orthorhombic Mg₂AlSbN₄ in Pmn2₁, +1.5% uniaxial strain parallel to [001] by PET-OMat-S+D3(BJ) (machine-learned potential) → atomic volume 12.7 Å³ per atom
orthorhombic Hf₃Ni₄Si₄ in Immm by PBEsol → DOS within ~0.4 eV of EF 0.374 states/eV per atom
orthorhombic Al₂NbW₅ in Cmmm by PBEsol (remark: without LO-TO splitting) → ω_max(Γ) 347 1/cm
NaScTa2O6 in Fm-3m by MACE-MPA-0 (machine-learned potential) → bulk modulus 207 GPa
triclinic LuPd₃Au in P-1 by PET-OMAD-S (machine-learned potential) → E_form -0.55 eV/atom
tetragonal AgCa₂GaTe₄ in I-42m by N12 (remark: doubtful) → harmonic average of the effective mass of holes over crystal directions 2.465 m_e
Ba4Zr3S10 in I4/mmm, +1.5% uniaxial strain along [110] by HSE06 → atomic volume 26.4 Å³ per atom
tetragonal La₂CoAuC in P4/mmm by PBEsol → isotropic shear modulus μ (Hill approximation) 41.24 GPa, Young's modulus (Voigt–Reuss–Hill average) 109.3 GPa, single-crystal elastic constant C11 181.7 GPa, single-crystal elastic constant C12 57.55 GPa, single-crystal elastic constant C13 46.93 GPa, single-crystal elastic constant C33 288.1 GPa
trigonal Ba₃SrRh₂O₉ in P-3m1 by PBEsol → atomic volume 15.2 Å³ per atom
tetragonal KAlSe₂ in I-42d, P = 6 GPa by HSE06 → volumetric strain -16.44 %
orthorhombic NbIr₂Rh in Cmcm by MACE-MPA-0 (machine-learned potential) → minimum optical phonon frequency ω_min at the Γ point (imaginary modes negative) 96.13 1/cm
monoclinic ordered Sn₀.₅Ge₀.₁₈₇₅Si₀.₃₁₂₅ in Pm by PBEsol → atomic volume 27.2 Å³ per atom
langasite-type Sr₃Fe₃Si₂NbO₁₄, ferromagnetic alignment by LDA (remark: doubtful: the cell isn't fully relaxed) → largest single-site spin moment (m_max) 3.870 Bohr magnetons; vs measured: Sr3Fe3Si2NbO14 (P321): ordered moment = 3.87 μB (for Fe, 1.8 K, neutron powder diffraction)
orthorhombic CBr₂O₄ in Pna2₁ by rVV10 → minimum optical phonon frequency ω_min at the Γ point (imaginary modes negative) 20.46 1/cm
MgCd2Sc6Pb3 in C2/m by HSE06 → atomic volume 22.9 Å³ per atom
rhombohedral Rb₂PbSe₂O₈ in R-3m by r2SCAN → bulk modulus 43 GPa
SrSnZr2O6 in R3, at 4 GPa by HSE06 → atomic volume 14.2 Å³ per atom
tetragonal Mo₄AlSn in I422 by HSE06 (remark: without LO-TO splitting) → ω_max(Γ) 453 1/cm
tetragonal K₃AlF₆ in I4/m by PBEsol → calculated energy gap 6.60 eV
chalcopyrite CdSiAs₂ in I-42d by PET-MAD-S 1.6 (machine-learned potential) → single-crystal elastic constant C44 45.91 GPa, Hill-averaged Poisson ratio 0.274, aggregate compressional wave velocity VP 4.660 km/s, shear sound speed (polycrystalline) 2.600 km/s, elastic Debye temperature θD 298.9 K
monoclinic Cd₃BeS₂Te₂ in Pm, +1.5% (001) biaxial strain, out-of-plane dimension fixed by HSE06 → me* 0.17 m_e
tetragonal Sr₂CaRuO₆ in I4/m by LDA → magnetic moment per atom 0.17 μ_B/atom
trigonal SrFe₂Se₆ in P-31m, P = 1 GPa by PBEsol+DMFT (remark: doubtful: the cells may differ in a second way, such as a distortion that only some of them made, so their differences needn't come from the stated change) → largest screened d-shell local moment in the paramagnetic phase 1.359 Bohr magnetons, maximum short-time (τ = 0) d-shell moment 2.100 Bohr magnetons, quasiparticle mass enhancement 2.580
M-type LuTaO₄ in C2/c, biaxially strained by -0.5% in the (001) plane by PET-OMat-S (machine-learned potential) → atomic volume 11.9 Å³ per atom; vs measured: unstrained LuTaO4 (P2/c): volume = 11.92 Å³/atom (diffraction)